Calculated properties

AgSbO3 (space group F-43m) was studied in HSE06 hybrid DFT, where its calculated min. direct gap equals 1.99 eV. Experimentally, AgSbO3 (Fd-3m) has a band gap of 2.3 eV (powder, spectroscopic ellipsometry). Bi1 O2 Tl1 (space group P2/c) was studied in HSE06 hybrid DFT, where its calculated min. direct gap equals 2.01 eV.